r²SCANh run on PdBaSe [P2_13] finished: average volume per atom = 27.0 A^3/atom
r²SCAN run on Ta2TiO6 [P4_2/mnm] finished: average volume per atom = 11.6 A^3/atom
optB86b-vdW run on PbBi5O19N4F [P1], treated as non-magnetic finished: average volume per atom = 13.0 A^3/atom
r²SCAN run on HfSc3C2 [R-3m] finished: average volume per atom = 17.1 A^3/atom
r²SCANh run on InAg2TlS4 [I-4] finished: average volume per atom = 25.1 A^3/atom
r²SCAN+rVV10 run on Zn4CuLaSr3Na2GeSi4 [R3m] finished: average volume per atom = 22.4 A^3/atom
r²SCAN+rVV10 run on thorium ditelluride [P-62m] finished: average volume per atom = 31.3 A^3/atom
r²SCAN run on Cr7Rb3O12 [C2/m] finished: average volume per atom = 12.0 A^3/atom
r²SCAN+rVV10 run on CsSc13Ti6S32 [P2/m] finished: average volume per atom = 24.8 A^3/atom
r²SCAN+rVV10 run on lanthanum sesquisulfide [I-42d] finished: average volume per atom = 24.9 A^3/atom [lab value: La2S3 (Pnma): volume 25.78 Å³/atom (diffraction)]
r²SCAN run on LuV31C31H [Cm] finished: average volume per atom = 9.0 A^3/atom
r²SCAN run on In3La5O [I4/mcm] finished: average volume per atom = 30.9 A^3/atom
r²SCAN+rVV10 run on NbScGe2 [Pmn2_1] finished: average volume per atom = 17.4 A^3/atom
r²SCAN run on Ta4Sr5O15 [P-3c1] finished: average volume per atom = 13.3 A^3/atom
r²SCAN+rVV10 run on BiMg3Al5Te9 [Pm] finished: average volume per atom = 31.3 A^3/atom
r²SCAN run on CuPt4K [P-6m2] finished: average volume per atom = 18.0 A^3/atom
HSE run on WLu2O6 [P2/c], treated as non-magnetic finished: average volume per atom = 12.0 A^3/atom [lab value: WLu2O6 (P2/c): volume 11.96 Å³/atom (300 K, diffraction)]
r²SCAN run on SrPdSi [P213] finished: average volume per atom = 23.2 A^3/atom
r²SCAN run on Ag2BaGeS4 [I-42m] finished: average volume per atom = 23.7 A^3/atom [lab value: volume 23.36 Å³/atom (diffraction)]
r²SCAN+U run on V4CdMg3F16 [Immm] finished: average volume per atom = 12.2 A^3/atom
r²SCAN run on RhLuO3 [R-3] finished: average volume per atom = 12.1 A^3/atom
HSE run on AlLaSrBaO5 [Ima2] finished: average volume per atom = 15.0 A^3/atom
r²SCAN+rVV10 run on Cd3Mg3Cs4Te8 [I222] finished: average volume per atom = 37.6 A^3/atom
r²SCAN run on calcium magnesium orthosilicate olivine finished: average volume per atom = 12.1 A^3/atom [lab value: volume 12.20 Å³/atom (diffraction)]